{"formula": "Sr2MnO3", "sg": "Immm", "xc": "PBEsol+DMFT", "largest lasting magnetic moment of any d shell in the paramagnetic regime [μ_B]": 4.607, "largest instantaneous d-shell magnetic moment [μ_B]": 4.647}
{"formula": "NbCd2Ag", "sg": "P4/mmm", "xc": "HSE06", "lowest Γ-point phonon frequency excluding acoustic modes (imaginary reported as negative) [cm⁻¹]": 83.01}
{"formula": "ordered Ge0.7Sn0.3", "sg": "Imm2", "xc": "GFN1-xTB (tight binding)", "volume per atom [Å3/atom]": 26.5}
{"formula": "TiW6", "sg": "R-3m", "xc": "PBEsol", "lowest Γ-point phonon frequency excluding acoustic modes (imaginary reported as negative) [cm⁻¹]": 135.3, "phonon-induced electrical resistivity parallel to the basal plane at room temperature [micro-ohm cm]": 4.710, "phonon-induced electrical resistivity in the c direction at room temperature [micro-ohm cm]": 5.746, "electron-phonon mass enhancement parameter λ": 0.176, "mean free path le of conduction electrons at room temperature [nm]": 21.85}
{"formula": "TiMo3C2N2", "sg": "P-3m1", "xc": "r²SCAN", "volume per atom [Å3/atom]": 10.2}
{"formula": "Sc2Ru3Sn", "sg": "P-3m1", "xc": "r²SCAN", "calculated band gap [eV]": 0.00}
{"formula": "Rb2SeBr4I2", "sg": "C2/m", "xc": "HSE06", "remark": "doubtful: it includes the strain energy of another functional's geometry", "formation energy per atom [eV/atom]": -0.93}
{"formula": "NbMo2Se2Te4", "sg": "P3m1", "case": "biaxially strained by -4.5% in the (0001) plane, cell otherwise fixed", "xc": "rVV10", "calculated band gap [eV]": 0.00}
{"formula": "MgAg2SiSe4", "sg": "I-4", "xc": "EV93", "effective mass of electrons [m0]": 0.20}
{"formula": "MnFeNi4Cu2N2", "sg": "I4/mmm", "xc": "HSE06", "remark": "not the ground state", "calculated band gap [eV]": 0.00}
{"formula": "rhombohedral Sb", "sg": "R-3m", "case": "+2.25% shear strain between [1-100] and [0001]", "xc": "HSE06", "calculated band gap [eV]": 0.00, "observed": "unstrained Sb (amorphous): band gap 0.1 eV"}
{"formula": "MgSc2SnO6", "sg": "R3", "case": "under an applied pressure of 4 GPa", "xc": "r²SCAN", "cell parameter a [Å]": 5.262, "unit-cell parameter c [Å]": 14.06, "calculated density [g/cm3]": 4.860, "average distance from each atom to its closest neighbor [Å]": 2.035, "minimum distance from O to its nearest neighbors [Å]": 2.025, "maximum distance from O to its first-shell neighbors [Å]": 2.202}
{"formula": "In4PbGe3Te4", "sg": "Cm", "xc": "PET-OMAD-S (machine-learned potential)", "remark": "doubtful: it includes the strain energy of another functional's geometry", "formation energy per atom [eV/atom]": -0.13}
{"formula": "1T-stannic selenide", "sg": "P-3m1", "xc": "GW (G₀W₀@HSE06)", "calculated smallest valence-to-conduction band gap at the same k-point [eV]": 2.073, "observed": "smallest direct gap 1.97 eV (CdI2 type, single crystal, 77 K, allowed direct transitions, optical absorption edge)"}
{"formula": "Pd5Al", "sg": "P4/mmm", "xc": "r²SCAN", "electronic DOS in a window of about ±0.2 eV centered on the Fermi energy [states/eV per atom]": 1.095, "orientationally averaged unscreened plasma frequency [eV]": 5.399, "unscreened plasma energy in the basal plane [eV]": 5.731, "ħω_p,c [eV]": 4.662, "ρ × λ (directional average) [10⁻¹⁶ Ω m²]": 8.297, "bulk resistivity × MFP, basal plane [10⁻¹⁶ Ω m²]": 7.062}
{"formula": "Pd", "sg": "Fm-3m", "case": "-0.75% biaxial strain in the (111) plane", "xc": "r²SCAN", "phonon-induced electrical resistivity parallel to the basal plane at room temperature [micro-ohm cm]": 8.998, "phonon-induced electrical resistivity in the c direction at room temperature [micro-ohm cm]": 9.458, "electron-phonon mass enhancement parameter λ": 0.381, "mean free path le of conduction electrons at room temperature [nm]": 7.914, "observed": "unstrained Pd (Fm-3m): resistivity 10.8 μΩ cm (293 K); unstrained Pd (fcc, Fm-3m): resistivity 10.8 μΩ cm (273 K)"}
{"formula": "InAl2P2As", "sg": "P3m1", "xc": "PBEsol", "remark": "without LO-TO splitting", "maximum zone-center phonon frequency (no LO-TO splitting) [cm⁻¹]": 417}
{"formula": "germanium(II) selenide", "sg": "R-3m", "case": "[1-100], [11-20] shear strain component = +1.2%", "xc": "rVV10", "remark": "without LO-TO splitting", "maximum zone-center phonon frequency (no LO-TO splitting) [cm⁻¹]": 239, "observed": "unstrained GeSe (gamma, hexagonal layered, P63mc): highest zone-centre phonon 269 cm⁻¹ (Raman spectroscopy)"}
{"formula": "CS14", "sg": "R-3m", "case": "at 1.5 GPa", "xc": "BEEF-vdW", "calculated smallest valence-to-conduction band gap at the same k-point [eV]": 2.608}
{"formula": "CdSn3Te4", "sg": "P4/mmm", "xc": "HSE06", "C33 [GPa]": 113.6, "C44 [GPa]": 14.63, "ν (Hill average)": 0.266, "polycrystalline P-wave velocity [km/s]": 3.478, "polycrystalline shear wave velocity [km/s]": 1.965, "ΘD (elastic) [K]": 207.0}
{"formula": "CdCuTeF", "sg": "P4/nmm", "xc": "LDA", "formation energy per atom [eV/atom]": -0.89}
{"formula": "Li3AgI4", "sg": "I-42m", "xc": "r²SCAN", "lowest Γ-point phonon frequency excluding acoustic modes (imaginary reported as negative) [cm⁻¹]": 35.91, "average high-frequency dielectric constant": 3.370, "isotropically averaged refractive index n(λ → ∞)": 1.836, "refractive index difference ne − no": -0.003}
{"formula": "B27 titanium monosilicide", "case": "biaxially strained by +1% in the (001) plane, cell otherwise fixed", "xc": "HSE06", "calculated band gap [eV]": 0.00, "observed": "unstrained TiSi (Pnma): band gap 0 eV (metallic, no gap)"}
{"formula": "manganous oxide", "sg": "P63mc", "xc": "LDA", "remark": "not the ground state", "calculated band gap [eV]": 0.00, "observed": "MnO (Fm-3m): band gap 3.7 eV"}